DFT results

Sc₅Se₆ (C2/m) by DFT-r2SCAN => K0 72 GPa
Ga₂Zn₃CdCu₂S₈ (P1) by Boltzmann equation in the hybrid HSE06 => coherence fraction κC/κL at room temperature (HSE06, BTE) 2.14 %, κL,max/κL,min (HSE06, 300 K) 1.13, smallest principal value of the lattice thermal conductivity tensor at room temperature (HSE06) 7.71 W m-1 K-1, average frequency-normalised phonon broadening at room temperature at the HSE06 level 2.8 %, mean phonon thermal conductivity at room temperature from Boltzmann transport with the HSE06 hybrid functional 8.25 W m-1 K-1
Al₄CdO₇ (C2/c) by DFT-r2SCAN => lattice thermal conductivity along the most conductive direction at room temperature (BTE, r2SCAN) 10.37 W m-1 K-1
MoZrO₅ (C2/c) by r2SCANh (remark: without LO-TO splitting) => top zone-centre optical mode 995 cm^-1
Al₂Ti₃O (P4₁32) by Boltzmann equation in r2SCAN (remark: without scattering by electrons; metallic, and in good metals electrons carry most of the heat; the lattice part leaves out scattering by electrons, so may be too high) => electronic part of the thermal conductivity (WF law, r2SCAN, 300 K) 6.90 W m-1 K-1, max-to-min anisotropy ratio of the phonon thermal conductivity at room temperature from r²SCAN BTE calculations 1.00, κ_lat along the lowest-conductivity axis (T = 300 K, r²SCAN) 16.9 W m-1 K-1, BTE-calculated mean phonon thermal conductivity κph at room temperature using the r²SCAN functional 16.95 W m-1 K-1
CuPN2 (I-42d) by DFT-r2SCAN => crystal density 5.32 g/cm^3, decomposition energy ΔEd (compound minus competing phases) 16 meV per atom, cohesion energy 4.48 eV atom⁻¹
chalcopyrite BeGeP₂(110) slab by DFT-r2SCAN => surface energy γ 1.12 J m-2
Bi₂Ca₃O₇ (Cmc2₁) by DFT-r2SCAN => minimum plasma energy over polarizations 0.09 eV, second-largest principal plasma energy ħω_p as a fraction of the largest 0.71, flat-surface absorptance averaged over the solar spectrum 73 %, visible light transmission (VLT) at 10 nm film thickness 89 %, localized surface plasmon resonance quality factor −ε1/ε2 at 633 nm 0.00, reflectance at 633 nm 10 %
AlCdAsSe (R3m) by DFT-r2SCAN => net magnetization 0.00 μB/atom
Pr₂CaSi₂ (P4/mbm) by DFT-r2SCAN => crystal density 4.71 g/cm^3, decomposition energy ΔEd (compound minus competing phases) -40 meV per atom, total density of states (TDOS) at EF 0.37 per eV per atom
Nb₂Se (C2/m) by DFT-r2SCAN => K0 128 GPa
HgAg₂GeTe₄ (I4̄2m), temperature: 300 by Boltzmann equation in the hybrid HSE06 => avg. phonon linewidth/frequency (300 K, BTE, HSE06) 5.29 %, coherence fraction κC/κL at room temperature (HSE06, BTE) 10.24 %
Nb₂PdO₆ (C2/c) by r2SCAN+U => cell volume per atom 15.4 Å³/atom
SrC₄H₄O₆·H₂O (P2₁) by r2SCAN+rVV10 => formation energy from the elements -1.23 eV atom⁻¹
K3PaO4 (Cmmm) by DFT-HSE06 => formation energy from the elements -2.53 eV atom⁻¹
In₅TlS₇ (P2₁/m), temperature: 900, bands: hse06, doping: 19 by Boltzmann transport at a constant relaxation time (r2SCAN's bands fitted to HSE06's, with spin-orbit coupling) => CRTA Seebeck coefficient α at nh = 10¹⁹ cm⁻³ and T = 900 K 358 uV/K, transport effective mass at a hole density of 10¹⁹ cm⁻³ and 900 K 0.71 m₀, complexity factor at 900 K under 10¹⁹ cm⁻³ hole doping 0.7, maximum p-type power factor at 900 K (τ = 10 fs) 10.3 μW/(cm K²), (S²σ)_max for hole doping along the highest-PF axis (CRTA, τ = 10 fs, T = 900 K) 19.5 μW/(cm K²), best-to-worst-axis S²σ ratio at 900 K, at the hole concentration that maximizes the best-axis S²σ 4.9
MgCu₂GeSe₄ (I4̄2m) by DFT-HSE06 => calculated lowest direct bandgap 1.22 eV
BaPd2Al5 (Immm) by DFT-r2SCAN => K0 73 GPa
Al₃Sm₂Ge₄ (Cmce) by DFT-r2SCAN (remark: 4f moments left out) => net magnetization 0.00 μB/atom
CaO₃ (Aea2) by evGW0 from r2SCAN => evGW0 direct band gap 6.59 eV
ZnBa₂TeO₆ (C2/m) by DFT-r2SCAN => K0 116 GPa [observed: ZnBa2TeO6 (12-layer polytype, R-3m): bulk modulus 108 GPa (powder, synchrotron X-ray diffraction in a diamond anvil cell with neon)]
Ag2CuSbTe4 (I-42m), (112) surface by DFT-r2SCAN => surface energy γ 0.25 J m-2
Mn₂Ge (P6₃/mmc) by DFT-r2SCAN => cell volume per atom 14.4 Å³/atom
BeZnO₂ (I4̄2d) by DFT-HSE06 => net magnetization 0.00 μB/atom
LiPd6In8 (R-3) by Meep, on r2SCAN => WGP ER (λ = 365 nm) 22.3 dB, wire-grid transmittance T at λ = 365 nm 66 %
AlNb₄C₂ (Cmcm) by DFT-r2SCAN => signed spin polarisation of the current (majority +, minority −) 0.00 %, ωp,min over all directions 2.54 eV, ħω_p (largest principal component) 4.19 eV, ρ0λ 17.9 10⁻¹⁶ Ω m², ρλ along the best axis 11.4 10⁻¹⁶ Ω m², resistivity times electron mean free path along the axis where the product is largest 30.7 10⁻¹⁶ Ω m²
Pd₅La (P6/mmm) by r2SCAN, from the optical spectrum => plasma frequency of the conduction electrons 4.00 eV
V₃Ti₂Li₅O₁₀ (P1̄) by r2SCAN+U (remark: the magnetic order is undecided) => net magnetization 0.10 μB/atom
CsKCl₂O₈ (P2₁/m) by r2SCANh, of the electrons alone, at long wavelengths => birefringence Δn 0.015, RI 1.464
Os₃TaSc₂(131) slab (Cmmm) by DFT-r2SCAN => surface energy γ 2.75 J m-2
ZnCd₂Se₃ (Imm2) by HSEsol, of the electrons alone, at long wavelengths => birefringence Δn 0.008, RI 2.495
Zn₂CaP₂ (P3̄m1) by strained cells' stresses (r2SCAN+rVV10) => longitudinal modulus used as AMSET input 144 GPa